compound & symmetry & system & functional & result & experiment \\
\hline
orthorhombic CsFeO$_2$ (cesium iron oxide) & Ima2 & - & HSE06 hybrid DFT & mean atomic volume 18.7 Å³ per atom & - \\
cubic Ba$_2$FeReO$_6$ (barium iron rhenium oxide) & Fm$\bar{3}$m & - & r2SCAN meta-GGA & theoretical density 7.79 g cm⁻³; cohesive energy per atom 5.75 eV per atom; D(E$_F$) 0.29 per eV per atom & - \\
monoclinic Ba$_2$Cl$_2$O$_4$Pd$_3$ & C2/m & non-spin-polarized & r²SCAN+rVV10 & formation energy -1.59 eV per atom & - \\
hexagonal Li$_2$CuSb (lithium copper antimonide) & P6$_3$/mmc & - & r²SCAN+rVV10 & magnetic moment per atom 0.00 μB per atom & - \\
rhombohedral LiVN$_2$ (lithium vanadium nitride) & R3m & - & r2SCAN meta-GGA & theoretical density 4.04 g cm⁻³; ΔE vs. competing phases 306 meV per atom; cohesive energy per atom 4.67 eV per atom; D(E$_F$) 0.53 per eV per atom & - \\
orthorhombic FeTiO$_3$ (iron titanium oxide) & Cmcm & - & r²SCAN+U & mean atomic volume 9.9 Å³ per atom & FeTiO3 (R-3): volume = 10.53 Å³/atom (diffraction) \\
MgBe2H6 & C2 & - & HSE06 hybrid DFT & mean atomic volume 9.4 Å³ per atom & - \\
monoclinic RaNiMn$_2$O$_6$ (radium nickel manganese oxide) & Cm & - & r²SCAN+U & theoretical density 5.88 g cm⁻³; ΔE vs. competing phases 0 meV per atom & - \\